Calculations on Rh4CoSi2 in R-3m, no. 166 (magnetic ordering: 120° spiral) with HSE12s yield a net spin moment of 0.0 Bohr magnetons per atom.
With rVV10, we obtain for C6H14As4O4Te2 in P-1 (remark: doubtful) a m_e* of 1.15 m_e.
Calculations on Rb2KNF6 in Fm-3m, no. 225 with DFT-LDA (remark: without LO-TO splitting) yield a highest optical phonon frequency at Γ of 511 cm⁻¹.
Calculations on RhPd7 in Fm-3m, no. 225 with GGA-PBEsol yield a mean atomic volume of 14 Å³ per atom.
Calculations on HgMg3Se3Te in P3m1, no. 156 with TASK yield a m_e* of 0.22 m_e.
With PET-MAD-S 1.6 (machine-learned potential), we obtain for MgZn5S6 in C222 an isotropic shear modulus μ (Hill approximation) of 31.11 GPa, a Young's modulus E in the Hill approximation of 81.59 GPa, a ν (Hill average) of 0.311, a polycrystalline longitudinal elastic wave velocity v_l of 5.505 km s⁻¹, a transverse sound velocity v_t of the polycrystalline aggregate of 2.881 km s⁻¹ and a Debye temperature from elastic wave velocities of 353.0 K.
Calculations on CdNb2O6 (cadmium metaniobate) in C2/m, no. 12 ((001) in-plane biaxial strain of -2.4%) with r²SCAN yield a median ħω of optical transitions of 7.862 eV, a strain energy E_s of 11.76 meV/atom and an avg. in-plane stress (+ = tension) of -5.626 GPa.
With PET-OMat-S (machine-learned potential), we obtain for Cr8Sn in I4/mmm, no. 139 (remark: without LO-TO splitting) a highest optical phonon frequency at Γ of 315 cm⁻¹.
Calculations on CoNi2In in P4/mmm, no. 123 with GGA-PBEsol yield a theoretical bandgap of 0.0 eV.
Calculations on BaNi2Ge2O8 in P-3, no. 147 with r²SCAN yield a theoretical E_g sampled on the k-grid (possibly larger than the full-zone gap, set to 0 when less than 0.1 eV) of 1.35 eV.
With PBEsol+DMFT, we obtain for Mn4OsGa in C2/m a maximum long-time d-shell magnetic moment in the paramagnetic phase of 1.995 μ_B and a max. instantaneous d moment of 2.707 μ_B.
With GGA-PBEsol, we obtain for Ce2TiO6 in P-3m1 a formation energy from the elements of -3.2 eV per atom.
Calculations on Y4Li4Se3STe4 in Pm with SG4 (remark: doubtful: it includes the strain energy of another functional's geometry) yield a formation energy from the elements of -1.4 eV per atom.
Calculations on Ga2IBr in C2/m, no. 12 with r2SCAN+D3(BJ) (remark: doubtful) yield a m_e* of 0.16 m_e.
Measurements on SiF4 (I-43m) find a volume of 15.83 Å³/atom (diffraction). With PET-OMat-S+D3(BJ) (machine-learned potential), we obtain for SiF4 (silicon tetrafluoride) in I-43m, no. 217 a mean atomic volume of 16 Å³ per atom.
With r2SCAN+rVV10, we obtain for SiSb2Te4 in R-3m, no. 166 (R-3m site ordering, fraction of unlike pairs = 20%) a formation energy from the elements of 0.0 eV per atom.
Calculations on Cu2Ag6In in Immm, no. 71 with GGA-PBEsol yield a compression modulus of 119 GPa.
Calculations on Cu4Hg2SiGeS8 in Amm2, no. 38 with DFT-LDA (remark: doubtful: the gap is so narrow that the bands may be inverted) yield a m_e* of 0.06 m_e.
Calculations on AgCu2Bi4 in R-3m, no. 166 with HISS yield a mean atomic volume of 25 Å³ per atom.
Calculations on Sc2B3N5 in I-4m2, no. 119 with AM05 (remark: doubtful: the gap is so narrow that the bands may be crossed or inverted) yield a theoretical bandgap of 0.1 eV.
With r²SCAN, we obtain for B2NP in Pmn21 a formation energy from the elements of -0.4 eV per atom.
With rVV10, we obtain for C2H4N2S2 in P21/c, no. 14 (under 1 GPa) a m_e* of 1.47 m_e.
With GGA-PBEsol, we obtain for RuCrSb2 in Pmc21, no. 26 (parallel spin configuration) a net spin moment of 0.7 Bohr magnetons per atom.
With HSE, we obtain for Ga3S4 in C2/m, no. 12 an electronic DOS in a window of about ±0.2 eV centered on the Fermi energy of 0.125 states/eV per atom.
Experiment gives unstrained ZrSe2 (phase not stated) a band gap of 1.2 eV (single crystal, 298 K, indirect, E perpendicular to c, optical transmission). With r²SCAN, we obtain for ZrSe2 (zirconium diselenide) in P4/nmm, no. 129 (constrained to the PuSe2 lattice) a theoretical bandgap of 0.0 eV.
With SevenNet-0 (machine-learned potential), we obtain for Mg2CdZn2O5 in I-4m2, no. 119 a compression modulus of 115 GPa.
Calculations on La2Co3RuGe4 in P-4m2 with r²SCAN yield a unit cell dimension a of 4.167 Å, a c-axis lattice parameter of 10.15 Å, a density ρ of 7.975 g/cm³ and an average nearest-neighbor distance of 2.542 Å.
Calculations on FrRb2TaTe4 in I-42m, no. 121 with HSE yield a unit cell dimension a of 8.918 Å, a c-axis lattice parameter of 9.455 Å, a density ρ of 4.793 g/cm³ and an average nearest-neighbor distance of 3.027 Å.
Calculations on Zr4O2SbS in P-6m2, no. 187 with DFT-LDA yield an electronic DOS in a window of about ±0.2 eV centered on the Fermi energy of 0.507 states/eV per atom.
Calculations on La3Li3Bi4 in I-43d, no. 220 with GW (G₀W₀@r2SCAN) yield a theoretical bandgap of 0.7 eV.
Calculations on Y2ScAlO6 in R-3 with GGA-PBEsol yield an elastic constant C13 of 60.50 GPa, an elastic constant C33 of 243.4 GPa, an elastic constant C44 of 61.14 GPa, a ν (Hill average) of 0.281, a polycrystalline longitudinal elastic wave velocity v_l of 7.161 km s⁻¹ and a transverse sound velocity v_t of the polycrystalline aggregate of 3.955 km s⁻¹.
Calculations on MgLuPd4In2 in R-3m, no. 166 with HSE yield an electronic DOS in a window of about ±0.2 eV centered on the Fermi energy of 0.283 states/eV per atom.